## Ti4AuC2Sb [P-6m2]
vdW-DF-cx results
density of states within about 0.2 eV of the Fermi level: 0.631 states/eV per atom

## YSc3O6 [R-3]
r2SCAN results
volume: 13.1 Å³/atom

## MgRuGa [Pmmm]
PBEsol results
density of states within about 0.2 eV of the Fermi level: 0.609 states/eV per atom
mean Fermi velocity: 4.422 10⁵ m/s
shear modulus (Hill average): 52.75 GPa
Young's modulus (Hill average): 136.1 GPa
Poisson's ratio (Hill average): 0.290
longitudinal speed of sound in a polycrystal: 5.444 km/s

## NOF [P2_12_12_1], 3 GPa
GW (G₀W₀@LDA) results
remark: doubtful: the cells may differ in a second way, such as a distortion that only some of them made, so their differences needn't come from the stated change
calculated smallest direct gap: 4.943 eV

## GeAs2 [Pa-3]
HSE06 results
density of states within about 0.4 eV of the Fermi level: 0.276 states/eV per atom

## SrAl2Te4 [P4/nbm], (110) biaxial strain, ε = -1%
PBEsol results
remark: doubtful
mean electronic relative permittivity: 8.025
long-wavelength refractive index (mean over directions): 2.833

## CsNaH2I4 [I422]
r2SCAN results
mean electron effective mass: 0.37 m_e

## BeCu2GeTe4 [I-42m], lattice fixed to that of BeCu2SiTe4
r²SCAN+rVV10 results
density of states within about 0.2 eV of the Fermi level: 0.094 states/eV per atom

## In4GaAsSb4 [Imm2]
r2SCAN results
volume: 32.5 Å³/atom

## InGaPSb [P2_1/m]
PET-MAD-S 1.6 (machine-learned potential) results
remark: without LO-TO splitting
highest zone-center phonon frequency: 309 cm-1

## ordered Cs1.5Na1.5As [R-3m]
HSE06 results
lattice constant a: 6.754 Å
lattice constant c: 24.93 Å
density: 3.124 g/cm³
mean distance to the nearest neighbour: 3.199 Å
mean distance from Cs to its 13 nearest neighbours: 4.194 Å

## Cd4S3Se [I4/mmm]
r2SCAN results
calculated band gap: 0.42 eV

## Hf2CGe [R3m]
PBEsol results
bulk modulus: 162 GPa

## ordered Ta0.5Nb1.5Se [P4mm], (001) biaxial strain, ε = +3%
r²SCAN+D3(BJ) results
lowest optical phonon at the zone centre (negative if imaginary): 52.35 cm⁻¹

## Zr4TiZn [P4/mmm]
HSE06 results
lowest optical phonon at the zone centre (negative if imaginary): 75.04 cm⁻¹

## LaScNi2Sn2 [P-3m1]
HSE06 results
remark: without LO-TO splitting
highest zone-center phonon frequency: 233 cm-1

## Fe2Rh4SnPb [Cmmm]
PBEsol results
volume: 14.9 Å³/atom

## ordered C2Si0.5Ge2.5 [Cm]
PET-OMat-S (machine-learned potential) results
elastic Debye temperature: 485.7 K

## Y2Cu3In [Cm]
AM05 results
density of states within about 0.2 eV of the Fermi level: 0.614 states/eV per atom

## W2TiSi2C5 [P3m1]
r²SCAN+SOC results
density of states within about 0.2 eV of the Fermi level: 0.436 states/eV per atom

## LaLuO3 [Pnma], (001) biaxial strain, ε = +2%
ωB97X results
calculated smallest direct gap: 11.34 eV
expt.: LaLuO3 (Pnma): optical gap = 5.6 eV (at an unstated temperature, on a single crystal)

## AgGa3 [P4/mmm]
PBEsol+D3(BJ) results
remark: doubtful
mean Fermi velocity: 10.25 10⁵ m/s

## ZrIr2In [Fm-3m]
HSEsol results
calculated band gap: 0.00 eV

## HfW2MoSi4 [Pm]
MACE-MPA-0 (machine-learned potential) results
lowest optical phonon at the zone centre (negative if imaginary): 62.46 cm⁻¹

## Mg2Bi2O7 [C2/m], lattice fixed to that of Mg2V2O7
HSEsol results
calculated band gap: 2.25 eV

## NaNCO [R3m], 10 GPa
GW (G₀W₀@PBE) results
calculated band gap: 7.88 eV

## In2Al2PAs3 [P3m1]
PET-MAD-S 1.6 (machine-learned potential) results
remark: without LO-TO splitting
highest zone-center phonon frequency: 425 cm-1

## Pd2SiGe2 [Cm]
PBEsol results
bulk modulus: 112 GPa

## InAl5P4Bi2 [P3m1]
LDA results
volume: 23.8 Å³/atom

## TaAu [P4/nmm]
r2SCAN results
formation energy: -0.11 eV/atom

## Ca6SnO8 [Fm-3m], 1.5 GPa
LDA results
calculated smallest direct gap: 3.317 eV

## Ca2NiN2 [I4/mmm]
PBEsol+SOC results
net magnetic moment: 0.00 μB/atom